Computed values

r2SCAN predicts that Sc2HfZrO [P4/mmm] has an electric field gradient Vzz at O of 2.37 ×10²¹ V/m², an asymmetry parameter η of the O EFG tensor of 0.00, an abs(CQ) for O of 1.47 MHz and a highest O NQR frequency of 0.440 MHz.
r2SCAN+U gives PtCrTaO6 [P42nm] a VB1–VB2 splitting in the spin channel of the VBM of 0.00 eV.
r2SCAN+U gives NaCr(CO3)2 [R-3] a μ_Cr of 2.47 μ_B.
r2SCAN gives WMnP2 [P63/mmc] a R at λ = 450 nm of 48 %, a R at λ = 550 nm of 47 %, a R at λ = 633 nm of 48 % and a R at λ = 650 nm of 47 %.
r2SCAN gives Mg2NiCu4Zn [P4/mmm] an ε″ (interband, 0.5 eV) of 101, an ε″ (interband, 0.75 eV) of 38, an ε″ (interband, 1 eV) of 21, an ε″ (interband, 1.25 eV) of 17, an ε″ (interband, 1.5 eV) of 22 and an ε″ (interband, 2 eV) of 12.
r2SCAN gives Mg2MoPd9 [P4/mmm] a ħω_p of 3.29 eV, an RMS Fermi velocity of 3.12 ×10⁵ m/s, a resistivity–mean free path product (ρλ) of 18.0 ×10⁻¹⁶ Ω m², a lowest free-carrier plasma energy of 2.10 eV, a largest principal value of ωp of 3.75 eV and a ρ × λ (best axis) of 15.1 ×10⁻¹⁶ Ω m².
r2SCAN predicts that TiPSe [Immm] has a volume of 16.6 Å³ per atom.
r2SCAN predicts that Mg3AgAu [Pm-3m] has an optical absorption per unit volume of a small spherical particle in water between 400 and 700 nm of 18 μm²/μm³ and an optical absorption per unit volume of a small spherical particle in water between 700 and 1350 nm of 2.2 μm²/μm³.
HSE06 gives La2MgSiO6 [R-3] a calculated energy gap of 5.41 eV.
r2SCAN predicts that La2CoIr3P4 [P-4m2] has a net spin moment of 0.00 μB per atom.
r2SCAN with spin–orbit coupling predicts that Ca5As4 [Cmce] has a spin splitting ΔEVB of 0.00 meV, a valence-band spin-splitting constant of 0.00 eV Å, a conduction-band spin splitting of 0.00 meV and a spin-splitting coefficient α for conduction electrons of 0.00 eV Å.
r2SCAN predicts that Na2Li8U11W2O44 [P-1] has an O 2p orbital occupancy per atom of 4.5 and a VBM-referenced center of mass of the occupied O 2p partial DOS of -2.53 eV.
r2SCAN+rVV10 shifted to the HSE06 gap gives Rb4KTl3Br8 [R-3m] a refractive index for 589 nm light polarised normal to the c axis of 1.86 and a refractive index for 589 nm light polarised parallel to the c-axis of 1.85.
r2SCAN gives NbO(AsO4) [P4/n] a mh* (ab plane) of 4.7 m₀ and a hole mass parallel to the c-axis of 1.7 m₀.
r2SCAN predicts that Cu2Ge(PO4)2(OH)2·4H2O [P21/c] has a B/G ratio of 1.32, a longitudinal elastic wave velocity (vl) of 4.92 km s⁻¹, a transverse acoustic velocity of 3.02 km s⁻¹, a mean sound speed of 3.33 km s⁻¹, a θD of 474 K and a minimum lattice contribution to the thermal conductivity of 1.4 W/mK.
r2SCAN+U predicts that Ba4ZrV3O12 [C2] has a m*h,b of 4.0 m₀.
r2SCAN predicts that Sr2InSi2 [P4/mbm] has a ρλ along the worst axis of 30.3 ×10⁻¹⁶ Ω m².
r2SCAN gives LaCuGe3 [Cmmm] a R at λ = 450 nm of 53 %, a R at λ = 550 nm of 55 %, a R at λ = 633 nm of 58 % and a R at λ = 650 nm of 59 %.
r2SCAN+rVV10 gives rock-salt PbTe [Fm-3m] a ∂Eg/∂p of -48.5 meV/GPa, a calculated band gap volume deformation potential of 2.17 eV, a calculated derivative of the smallest direct gap with respect to ln V of 2.17 eV and a hydrostatic bulk modulus of 44.7 GPa. As measured, it has a pressure slope of the gap of -70 meV/GPa and a bulk modulus of 45.6 GPa (rock salt, 0 K, ultrasonic wave velocity in single crystal).
r2SCAN+rVV10 gives C6H4BClFIO2 [P-1] an avg. Bader charge (C) of -0.05 e, an avg. Bader charge (H) of 0.23 e, an avg. Bader charge (B) of 2.30 e, an avg. Bader charge (O) of -1.40 e, an avg. Bader charge (I) of 1.10 e and an avg. Bader charge (Cl) of -0.53 e.
r2SCAN+rVV10 predicts that CsK2AsS4 [I-42m] has a calculated Eg^dir of 2.45 eV.
r2SCAN gives Sc2VRu3 [Cmmm] a ħω_p of 4.87 eV, an RMS Fermi velocity of 6.77 ×10⁵ m/s, a resistivity–mean free path product (ρλ) of 14.8 ×10⁻¹⁶ Ω m², a lowest free-carrier plasma energy of 4.63 eV, a largest principal value of ωp of 5.12 eV and a ρ × λ (best axis) of 13.3 ×10⁻¹⁶ Ω m².
r2SCAN gives La3Mg2Ag4 [C2/m] a ħω_p of 3.05 eV, an RMS Fermi velocity of 3.94 ×10⁵ m/s, a resistivity–mean free path product (ρλ) of 22.6 ×10⁻¹⁶ Ω m², a lowest free-carrier plasma energy of 2.61 eV, a largest principal value of ωp of 3.73 eV and a ρ × λ (best axis) of 15.8 ×10⁻¹⁶ Ω m².
r2SCAN with spin–orbit coupling gives Cu3TaTeS3 [R3m] a spin splitting ΔEVB of 0.00 meV, a conduction-band spin splitting of 22 meV and a spin-splitting coefficient α for conduction electrons of 0.32 eV Å.